Simulation summary

Calculations on NiCu3Al in Cm with MS-B86bl yield a magnetization M of 0.07 μ_B/atom. Calculations on Cu substituting for Pd (site 5 of 7) in Pd13Ag3 in Amm2 (1 in 26) with r2SCAN+D3(BJ)-ATM yield a mean density of states in a window of roughly ±0.4 eV centred on E_F of 1.286 states/eV per atom. With r2SCAN+D3(BJ), we obtain for a neutral Mg antisite on the Al site in Mg2Al2Se3Te2 in P-3m1 (63-atom cell) a greatest distance moved by any host atom of 0.142 Å. With r2SCAN-L, we obtain for a (100)-oriented surface of YMn4Si2 in Cmmm (9.6 Å film) a workfunction of 4.44 eV. Calculations on a Hf substitutional on Y (next to 3 N) in Y8CN3 in R-3m (1 in 32) with r2SCAN yield a unit cell dimension a of 7.048 Å, a lattice parameter c of 17.78 Å, a ⟨d⟩ from the doped site to its 3 NNs of 2.187 Å and a relative change in mean atomic volume of -0.871 %. With PBEsol, we obtain for Nb3Ru in P4/mmm a mean density of states in a window of roughly ±0.4 eV centred on E_F of 0.622 states/eV per atom. Calculations on a Sb substitutional on Sn in a sheet of InSnTe (1 in 8) with HSE06 (remark: doubtful: it includes the strain energy of another functional's geometry) yield a substitution energy of 0.64 eV. With TM, we obtain for a (100)-oriented surface of MgLaPt in P4/nmm (4.2 Å film) a workfunction of 2.44 eV. Calculations on a two-dimensional structure of Td-WTe2 (1 layer) with rev-vdW-DF2 yield a workfunction of 4.60 eV. When WTe2 (Pmn21) is measured, the work function is 4.9 eV ((001) face, laser ARPES). Calculations on neutral H in an interstitial position in Sc2Se in P-3m1 (27-atom cell) with AM05 yield a mean density of states in a window of roughly ±0.4 eV centred on E_F of 1.065 states/eV per atom. With mTASK, we obtain for Lu substituting for Ta in Zn3Ta2O8 in C2/c (1 in 4) a total magnetic moment per cell of 2 μB and a highest spin moment of any atom of 0.451 μB. With PBEsol, we obtain for a Si substitutional on Al (site 4 of 6) in Al6P3AsSb2 in P3m1 (1 in 18) (remark: doubtful) a total magnetic moment per cell of 0.331 μB and a highest spin moment of any atom of 0.009 μB. With HSE06, we obtain for Mn substituting for V (6-fold site) in NbV2 in P63/mmc (1 in 24) a substitution energy of 1.03 eV. Calculations on Mn4RhCo3 in I4/mmm with r2SCAN yield a mean density of states in a window of roughly ±0.2 eV centred on E_F of 0.721 states/eV per atom, a spin polarisation near the Fermi level of 70.36 % and a highest spin moment of any atom of 3.246 μB. Calculations on the (100) surface of AgMnO2 in C2/m (10.7 Å film) with LDA (remark: not the ground state) yield a mean density of states in a window of roughly ±0.2 eV centred on E_F of 0.098 states/eV per atom, a spin polarisation near the Fermi level of 58.51 % and a highest spin moment of any atom of 3.549 μB. With PBEsol, we obtain for AgLiMnAsTe4 in I-4 a V/N of 29.7 Å³/atom. Calculations on ZrTi2V2N5 in I4/mmm with MACE-MPA-0 (machine-learned potential) yield a V/N of 9.9 Å³/atom. Calculations on a (11-20)-oriented surface of ordered Sn0.2Ge0.8S0.4Se0.6 in R3m (7.8 Å film) with HISS (remark: doubtful: the cells may differ in a second way, such as a distortion that only some of them made, so their differences needn't come from the stated change) yield an IP of 5.33 eV. With PBEsol, we obtain for Li2RaGeSe4 in I-42m a V/N of 26.0 Å³/atom. Calculations on a Sb substitutional on Si in CsCl-type FeSi (1 in 16) with r2SCAN+SOC yield a mean density of states in a window of roughly ±0.4 eV centred on E_F of 0.652 states/eV per atom. Calculations on a (010)-oriented surface of Be2Zn3SSe4 in Cm (5.7 Å film) with WC yield a CBM depth below vacuum of 3.63 eV. With r2SCAN, we obtain for Sn substituting for Ga in La2Ni3Ga2 in P21/m (1 in 8) a mean density of states in a window of roughly ±0.4 eV centred on E_F of 0.650 states/eV per atom. Calculations on HfZrCTe in P63mc with MS-PBEl yield a mean density of states in a window of roughly ±0.4 eV centred on E_F of 0.256 states/eV per atom. With PBEsol, we obtain for a neutral Pd antisite on the Cu site in NbPd6Cu in P4/mmm (32-atom cell, from the pure elements) a ΔE_f of 0.21 eV. With PBEsol, we obtain for a Bi substitutional on Te (site 2 of 2) in ordered CdS0.25Te0.75 in Amm2 (1 in 12) a substitution energy of 1.92 eV. With r2SCAN, we obtain for a Mo substitutional on Cr in NbCrPt6 in P4/mmm (1 in 4) a mean density of states in a window of roughly ±0.4 eV centred on E_F of 0.673 states/eV per atom, a spin polarisation near the Fermi level of 47.79 %, a total magnetic moment per cell of 13.51 μB and a highest spin moment of any atom of 3.736 μB. Calculations on a (101)-oriented surface of HfTaGe in P4/nmm (10.2 Å film) with HSE06 yield a mean density of states in a window of roughly ±0.2 eV centred on E_F of 0.609 states/eV per atom. With SCAN, we obtain for Se substituting for S (site 1 of 3) in a sheet of InAlS3 (1 in 24) a CBM depth below vacuum of 4.54 eV. Calculations on TiSe3 in P21/m with r2SCAN+D3(BJ) yield a calculated bandgap of 0.18 eV. With HSE06, we obtain for Ta2SnO6 in C2/m a shortest nearest-neighbor distance of 1.819 Å. With PBEsol, we obtain for the (001) surface of K2TlBr3 in Immm (7.0 Å film) a calculated bandgap of 3.23 eV. Calculations on a Pd substitutional on Mg in antifluorite Mg2C (6.25% Pd) with HSE06 yield a calculated largest energy gap near the Fermi level of 0.981 eV, a calculated electronic gap between occupied and empty levels of 0.000 eV, a total magnetic moment per cell of 2 μB and a highest spin moment of any atom of 0.432 μB.